Simulation summary

Q: What does PBEsol give for Ba2ZnN2 (I4/mmm)?
A: The length of lattice vector a is 4.123 angstrom, the cell length c is 12.81 angstrom, the mass density is 5.610 g/cm^3, the avg. NN distance rNN is 2.130 angstrom and the maximum first-shell Ba–neighbour separation r_max is 2.921 angstrom.
When it is measured, a = 4.152, c = 13.055 Å (diffraction).

Task: estimate the rev-vdW-DF2 result for hexagonal Ge2Sb2Te5 (#164).
Answer: length of lattice vector a 4.276 angstrom, cell length c 17.12 angstrom, mass density 6.291 g/cm^3 and avg. NN distance rNN 3.003 angstrom
In experiments on Ge2Sb2Te5 (P-3m1), a = 4.2, c = 17.2 Å (stable trigonal, electron diffraction) and the density is 6.441 g/cm³ (trigonal, X-ray density).

Q: What does rev-vdW-DF2 give for TlInGeCl3I3 (R3m) (-3% biaxial strain in the (0001) plane)?
A: The length of lattice vector a is 7.367 angstrom, the cell length c is 17.74 angstrom, the mass density is 5.250 g/cm^3, the avg. NN distance rNN is 2.722 angstrom, the shortest Ge–neighbor distance in the first coordination shell is 2.334 angstrom and the maximum first-shell Ge–neighbour separation r_max is 2.334 angstrom.

Task: estimate the PBE result for rhombohedral ZnSn3S4 (#166).
Answer: length of lattice vector a 4.006 angstrom, cell length c 39.38 angstrom, mass density 5.004 g/cm^3 and avg. NN distance rNN 2.808 angstrom

Q: What does PBE give for tetragonal La2CoAlO6 (#123) (external pressure of 5 GPa)?
A: The length of lattice vector a is 3.784 angstrom, the cell length c is 7.561 angstrom, the mass density is 7.053 g/cm^3, the avg. NN distance rNN is 2.044 angstrom and the average of the 6 shortest interatomic distances from the Co site is 1.891 angstrom.

Q: What does r2SCAN give for rhombohedral TiVO3 (#161)?
A: The length of lattice vector a is 5.035 angstrom, the cell length c is 14.04 angstrom, the mass density is 4.745 g/cm^3, the avg. NN distance rNN is 1.952 angstrom, the shortest O–neighbor distance in the first coordination shell is 1.930 angstrom and the maximum first-shell O–neighbour separation r_max is 2.101 angstrom.

Q: What does PBE give for monoclinic Co2CuAl3 (#12) (biaxially strained by -2.4% in the (001) plane)?
A: The length of lattice vector a is 10.85 angstrom, the lattice constant b is 2.673 angstrom, the cell length c is 5.159 angstrom, the mass density is 5.871 g/cm^3, the avg. NN distance rNN is 2.459 angstrom and the shortest Al–neighbor distance in the first coordination shell is 2.432 angstrom.

Task: estimate the PBEsol result for L10 NiFe (P4/mmm).
Answer: length of lattice vector a 2.468 angstrom, cell length c 3.535 angstrom, mass density 8.836 g/cm^3 and avg. NN distance rNN 2.468 angstrom
In experiments on NiFe (P4/mmm), a = 2.533, c = 3.582 Å (diffraction). In experiments on NiFe (tetrataenite, P4/mmm), the density is 8.275 g/cm³ (calculated from cell).